Formula	Space group	Case	Functional	Remark	Result	experiment
β-GaS	P6$_{3}$/mmc	2D sheet, 2 monolayers	PBE+D3(BJ)	-	cleavage energy 0.30 J/m²	-
ordered Sn$_{0.5}$Ge$_{0.5}$	Pmma	-	LDA	-	E$_{form}$ 0.07 eV per atom	-
θ-CuGa$_{2}$(001) slab	-	17.3 Å slab	LDA	doubtful: it includes the strain energy of another functional's geometry	surface energy σ 1.21 J/m²	-
intermetallic LiIn	Pm-3m	neutral Li on the In site (Li$_{In}$), Li-rich limit, 32-atom supercell	PET-MAD-S 1.6 (machine-learned potential)	-	formation energy -0.62 eV	-
CSi3	R3m	(11-20) surface, 8.3 Å film	GGA-PBEsol	-	mean density of states in a window of roughly ±0.2 eV centred on E$_{F}$ 0.289 states/eV per atom	-
palladium iridium silicide (PdIr$_{3}$Si$_{4}$)	Pm	-	GGA-PBEsol	-	cell parameter a 5.468 angstrom; b lattice parameter 3.386 angstrom; lattice constant c 6.143 angstrom; ρ 11.61 g/cm³; nearest-neighbor distance averaged over all atoms 2.401 angstrom; mean interatomic distance between iridium and its 10 nearest neighbouring atoms 2.634 angstrom	-
B1 InAs	-	-	MACE-MPA-0 (machine-learned potential)	-	average volume per atom 23.4 Å^3/atom	InAs (F-43m): volume = 27.79 Å³/atom (diffraction)
ScGaN2	Pmn21	(100) surface, 6.7 Å film	GGA-PBEsol	-	VBM depth below vacuum 4.62 eV	-
cadmium aluminum selenide (CdAl$_{2}$Se$_{4}$)	I4$_{1}$/amd	Cd-site Ag (Ag$_{Cd}$), 1-in-4 replacement	GGA-PBEsol	-	cell parameter a 7.609 angstrom; lattice constant c 10.85 angstrom; ⟨d$_{NN}$⟩ (dopant site, 4-fold coordination) 2.559 angstrom; atomic volume change ΔΩ/Ω$_{0}$ -0.861 %	-
ordered Ge$_{0.75}$Si$_{0.25}$	P-6m2	Ge-site In (In$_{Ge}$) (site 1 of 3), 1-in-24 replacement	AM05	-	substitutional energy 0.82 eV	-
LiMgH3	R3c	(11-20) surface, 9.9 Å film	HSE	-	VBM depth below vacuum 6.10 eV	-
indium phosphide (InP)	-	neutral P monovacancy (V$_{P}$), supercell of 32 atoms	PBE+D3	doubtful	net spin magnetisation per cell 0.322 Bohr magnetons; max. atomic spin moment m$_{s}$ 0.044 Bohr magnetons	-
Pt2Mo-type VNi2	Immm	(001) surface, 11.4 Å film	PW91	-	mean density of states in a window of roughly ±0.2 eV centred on E$_{F}$ 1.256 states/eV per atom	-
Ta$_{4}$Si$_{3}$C	Pm-3m	-	MACE-MPA-0 (machine-learned potential)	-	Debye temperature Θ$_{D}$ from the average sound velocity 400.2 K	-
intermetallic LaGa$_{2}$	P6/mmm	neutral Ga monovacancy (V$_{Ga}$), supercell of 24 atoms	GGA-PBEsol	-	mean radial displacement of the defect's first coordination shell (positive outward) -0.064 angstrom; largest host-atom relaxation distance 0.064 angstrom	-
ordered Sc$_{0.5}$In$_{0.375}$Al$_{0.125}$N	Cm	-	r2SCAN+rVV10	-	computed band gap 1.42 eV	-